DFT results

When Ce1 Cs1 F6 Yb1 (F4̄3m, No. 216) is calculated with r2SCAN+U, the formation energy from the elements is -3.92 eV/atom.

We ran r2SCAN on Mn2Co4GaP (P4/mmm) and found that its max. atomic moment is 3.25 Bohr magnetons, its net magnetization is 1.32 T, its magnitude of the spin polarization at the Fermi level is 94 % and its FM stabilisation energy against the most favourable competing order is 158 meV per magnetic atom.

When Ba2 La2 O9 Th2 (C2/m, No. 12) is calculated with r2SCAN, the total magnetic moment per atom is 0.00 μ_B/atom.

We ran RPBE on Cs2Si2S5 (I-42m) (compare: structure) and found that its volume V from the Hammer–Hansen–Nørskov functional (RPBE) is 37.22 Å3/atom and its RPBE formation energy is -0.994 eV/atom.

We ran r2SCAN+U+rVV10 on I5 Mn4 N1 (I4̄, No. 82) and found that its formation energy from the elements is -0.61 eV/atom.

We ran r2SCAN+U on RaCrF4 (I4/mcm) and found that its volume per atom is 18.1 Å3/atom.

When Rb3 Sb7 (P6₃mc, No. 186) is calculated with HSE06, the calculated bandgap is 1.85 eV.

We ran r2SCAN on Cu4 Ge2 Hf3 (P6̄2m, No. 189) and found that its ρ is 11.21 g/cm3, its cohesive energy (E_coh) is 5.18 eV/atom and its N(EF) is 0.322 per eV per atom.

As measured, Ba2 La1 O6 Ru1 (P-1) has an ordered moment of 1.96 μB (powder, for Ru, neutron diffraction). When Ba2 La1 O6 Ru1 (P2₁, No. 4) is calculated with r2SCAN, the max. atomic moment is 1.61 Bohr magnetons, the net magnetization is 0.00 T and the FM stabilisation energy against the most favourable competing order is -7.1 meV per magnetic atom.

When Li1 Tc1 Zr2 (Fm3̄m, No. 225) is calculated with PBEsol with the coupling to phonons, the Sommerfeld constant γ is 13.62 mJ/(mol K²).

When Al3 Pt2 Ru1 Th3 (P6̄2m, No. 189) is calculated with PBEsol, Reuss's bound at 300 K, the Reuss lower bound on the bulk modulus at T = 300 K from GGA-PBEsol is 121.7 GPa.

In experiments on Na2S2O7 (P-1), the volume is 12.47 Å³/atom (diffraction). When sodium disulfate (Fmm2, No. 42) is calculated with HSE06, the volume per atom is 13.9 Å3/atom.